First-principles data

VO2 [C2/c] by hybrid DFT (HSE06) => calculated minimum direct band gap 2.17 eV
Ac2CuGaO6 [P4/mmm] by hybrid DFT (HSE06) => calculated minimum direct band gap 2.26 eV, calculated fundamental gap including spin–orbit effects 1.95 eV
FrCaBiCl6 [P312] by hybrid DFT (HSE06) => calculated minimum direct band gap 5.14 eV, calculated fundamental gap including spin–orbit effects 3.88 eV, calculated SOC-corrected minimum direct gap 3.92 eV
potassium gold phosphide K2AuP [Cmcm] by hybrid DFT (HSE06) => calculated minimum direct band gap 1.49 eV, calculated fundamental gap including spin–orbit effects 1.40 eV, calculated SOC-corrected minimum direct gap 1.40 eV
sodium cobalt sulfide NaCoS2 [P-3m1] by DFT (r2SCAN) => calculated minimum direct band gap 1.39 eV
Li2NbS3 [P-1] by DFT (r2SCAN) => calculated minimum direct band gap 0.58 eV
lithium tantalum oxide Li5TaO5 [C2/c] by hybrid DFT (HSE06) => calculated minimum direct band gap 5.57 eV, calculated fundamental gap including spin–orbit effects 5.50 eV, calculated SOC-corrected minimum direct gap 5.56 eV
ZnAs [Pbca] by GW (G₀W₀@r²SCAN) => calculated minimum direct band gap 1.33 eV, Z(VBM) 0.77, Z factor at the conduction band edge 0.78, calculated fundamental gap including spin–orbit effects 0.88 eV, calculated SOC-corrected minimum direct gap 1.32 eV [experiment: band gap = 0.9 eV (diffuse reflectance)]
strontium aluminum tantalum oxide Sr2AlTaO6 [P4/mmm] by hybrid DFT (HSE06) => calculated minimum direct band gap 3.06 eV, calculated fundamental gap including spin–orbit effects 2.44 eV, calculated SOC-corrected minimum direct gap 3.03 eV
AtI [Cmcm] by r²SCAN+rVV10 => calculated minimum direct band gap 1.47 eV, calculated fundamental gap including spin–orbit effects 0.89 eV, calculated SOC-corrected minimum direct gap 1.35 eV
CaHBr2 [C2/m] by hybrid DFT (HSE06) => calculated minimum direct band gap 6.26 eV, calculated fundamental gap including spin–orbit effects 6.02 eV, calculated SOC-corrected minimum direct gap 6.14 eV
Cu2Zn(PO4)(OH)3·2H2O [P21/c] by hybrid DFT (HSE06) => calculated minimum direct band gap 4.24 eV
ytterbium nickel oxide YbNiO3 [P21/c] by hybrid DFT (HSE06) => calculated minimum direct band gap 1.26 eV
cesium chromium vanadium sulfide Cs2CrVS4 [Fddd] by hybrid DFT (HSE06) => calculated minimum direct band gap 1.26 eV
strontium calcium manganese oxide Sr3CaMnO6 [R-3c] by hybrid DFT (HSE06) => calculated minimum direct band gap 4.09 eV
calcium tin fluoride CaSn2F6 [P-1] by GW (G₀W₀@r²SCAN) => calculated minimum direct band gap 5.86 eV, Z(VBM) 0.81, Z factor at the conduction band edge 0.83, calculated fundamental gap including spin–orbit effects 5.76 eV, calculated SOC-corrected minimum direct gap 5.84 eV
rubidium magnesium nickel hydride Rb2MgNiH6 [P-3m1] by hybrid DFT (HSE06) => calculated minimum direct band gap 2.85 eV
CaSnTeO6 [P312] by hybrid DFT (HSE06) => calculated minimum direct band gap 4.85 eV, calculated fundamental gap including spin–orbit effects 4.58 eV, calculated SOC-corrected minimum direct gap 4.85 eV
barium calcium chloride Ba4CaCl10 [R-3m] by hybrid DFT (HSE06) => calculated minimum direct band gap 6.46 eV, calculated fundamental gap including spin–orbit effects 6.45 eV
thallium titanium tin chloride TlTiSnCl6 [C2/c] by hybrid DFT (HSE06) => calculated minimum direct band gap 2.59 eV, calculated fundamental gap including spin–orbit effects 2.51 eV
copper uranium chloride CuUCl6 [C2/m] by hybrid DFT (HSE06) => calculated minimum direct band gap 1.64 eV
scandium uranium bromide ScUBr6 [C2/m] by r²SCAN+rVV10 => calculated minimum direct band gap 0.69 eV, calculated fundamental gap including spin–orbit effects 0.52 eV
silver hafnium fluoride Ag3HfF7 [Cm] by GW (G₀W₀@r²SCAN) => calculated minimum direct band gap 4.47 eV, Z(VBM) 0.76, Z factor at the conduction band edge 0.84, calculated fundamental gap including spin–orbit effects 4.36 eV, calculated SOC-corrected minimum direct gap 4.39 eV
C13H21BrN2O [P-1] by hybrid DFT (HSE06) => calculated minimum direct band gap 4.67 eV, calculated fundamental gap including spin–orbit effects 4.56 eV
Cs2AgYBr6 [Fm-3m] by hybrid DFT (HSE06) => calculated minimum direct band gap 5.08 eV, calculated fundamental gap including spin–orbit effects 4.59 eV
C9H18B10 [P-1] by hybrid DFT (HSE06) => calculated minimum direct band gap 4.51 eV, calculated fundamental gap including spin–orbit effects 4.49 eV
cesium lithium thallium bromide Cs2LiTlBr6 [Fm-3m] by hybrid DFT (HSE06) => calculated minimum direct band gap 1.61 eV, calculated fundamental gap including spin–orbit effects 1.50 eV, calculated SOC-corrected minimum direct gap 1.50 eV
Ba2CaO2Cl2 [I4/mmm] by DFT (r2SCAN) => calculated minimum direct band gap 3.64 eV
Cs3AcSb2Te6 [C2/m] by r²SCAN+rVV10 => calculated minimum direct band gap 1.89 eV, calculated fundamental gap including spin–orbit effects 1.64 eV
sodium thallium iron bromide Na3Tl3FeBr8 [C2/m] by hybrid DFT (HSE06) => calculated minimum direct band gap 3.59 eV, calculated fundamental gap including spin–orbit effects 3.44 eV
strontium zirconium oxide SrZrO3 [P4/mbm] by hybrid DFT (HSE06) => calculated minimum direct band gap 5.06 eV, calculated fundamental gap including spin–orbit effects 4.79 eV
C24H20BRb [I-42m] by hybrid DFT (HSE06) => calculated minimum direct band gap 4.79 eV, calculated fundamental gap including spin–orbit effects 4.73 eV